Calculated properties

dinickel silicide (Ni2Si) (P-62m, No. 189), pressurized to 5 GPa by PET-MAD-S 1.6 (machine-learned potential) → average volume per atom 10.4 Å^3/atom [experiment: Ni2Si (P63/mmc) at ambient pressure: volume = 10.22 Å³/atom (diffraction)]
magnesium hafnium tin oxide (Mg2HfSnO6) (P4/mmm, No. 123) by DFT-PBE → average volume per atom 13.5 Å^3/atom
MnFe (P4/mmm) by DFT-PBEsol (remark: doubtful) → average volume per atom 10.1 Å^3/atom
Ga6AsN5 (P31m, No. 157), (0001)-plane biaxial strain: -1.2% by MACE-MPA-0+D3(BJ) (machine-learned potential) → average volume per atom 12.8 Å^3/atom
rubidium hexafluoromanganate(IV) (Rb2MnF6) (Fm-3m, No. 225), (111)-plane biaxial strain: +0.8% by PET-OMat-S+D3(BJ) (machine-learned potential) → average volume per atom 17.7 Å^3/atom [experiment: unstrained Rb2MnF6 (Fm-3m): volume = 16.64 Å³/atom (diffraction)]
Ge4SSe2Te (Pm, No. 6), Pm chemical order, 44% hetero-pairs by r2SCAN+rVV10 → average volume per atom 24.2 Å^3/atom
titanium niobium nitride (Ti3Nb2N5) (R-3m, No. 166), pressurized to 3 GPa by DFT (LDA) → average volume per atom 9.5 Å^3/atom
Fe2Si5 (P4/mmm), -3% biaxial strain in the (001) plane by DFT-PBE → average volume per atom 12.6 Å^3/atom
Al-Cu compound AlCu (P63/mmc, No. 194) by DFT-PBEsol → average volume per atom 15.3 Å^3/atom [experiment: AlCu (C2/m): volume = 14.03 Å³/atom (diffraction)]
lithium niobium bismuth oxide (Li2NbBiO6) (R3, No. 146), (0001)-plane biaxial strain: +2.4% by DFT-PBE → average volume per atom 12.8 Å^3/atom
lead germanide (PbGe3) (P3m1, No. 156) by DFT-PBE → average volume per atom 28.3 Å^3/atom
scandium aluminum nitride (Sc3AlN4) (I4/mmm, No. 139), (001)-plane biaxial strain: +1% by DFT-PBEsol → average volume per atom 10.7 Å^3/atom
MgZnIn4O8 (F-43m) by DFT-PBEsol → average volume per atom 12.8 Å^3/atom
B20 PtAl (P213) by TPSS → average volume per atom 14.7 Å^3/atom
W-Mo compound WMo (R-3m, No. 166), pressurized to 6 GPa by PET-OMat-S (machine-learned potential) → average volume per atom 16.1 Å^3/atom
Cu3In4 (I4/mmm) by PET-OMat-S (machine-learned potential) → average volume per atom 20.0 Å^3/atom